Computed values

Compound, Space group, Case, Theory, Result, experimental value
potassium vanadium oxide (KV3O8), "P2_1/m, #11", -, hybrid DFT (HSE06), calculated band gap 3.0 eV, "band gap 1.91 eV (powder, diffuse reflectance)"
α-B, R-3m, -, AFQMC on cohesion (with the RPA's size correction), cohesive energy by AFQMC 5.97 eV per atom; share of the cohesive energy that comes from correlation 27 %, "B (phase not stated): cohesive energy 563 kJ/mol, or 5.84 eV per atom (enthalpy of atomization)"
zirconium tin selenide (ZrSn2Se6), "P-31m, #162", -, r2SCAN+rVV10, net magnetic moment 0.0 μB per atom, -
FeMoSi2N4F2, "Cm, #8", -, hybrid DFT (HSE06), calculated band gap 0.7 eV, -
Sc2SbTe3, "P4mm, #99", -, r2SCAN+rVV10, volume 28 Å³ per atom, -
cubic perovskite SrCoO3, "Pm-3m, #221", -, DFT (r2SCAN), density 5.88 g/cm³; cohesive energy 4.95 eV/atom; states at Fermi level 0.517 per eV per atom, "density 5.605 g/cm³ (perovskite, from unit-cell volume)"
BiTeF, "P3m1, #156", -, DFT (r2SCAN), volume 26 Å³ per atom, -
YC3N5, Cm, -, r2SCAN+rVV10, formation energy -0.4 eV per atom, -
francium tungsten chloride (FrWCl7), "P-1, #2", -, DFT (r2SCAN), volume 32 Å³ per atom, -
AlHTe, "P2_1, #4", -, r2SCAN+rVV10, volume 21 Å³ per atom, -
yttrium manganese silicide (Y2Mn3Si), "R-3m, #166", (0001) face, DFT (r2SCAN), work function 2.8 eV, -
Ta2MnFe3 intermetallic, "R-3m, #166", -, DFT (r2SCAN), formation energy -0.1 eV per atom, -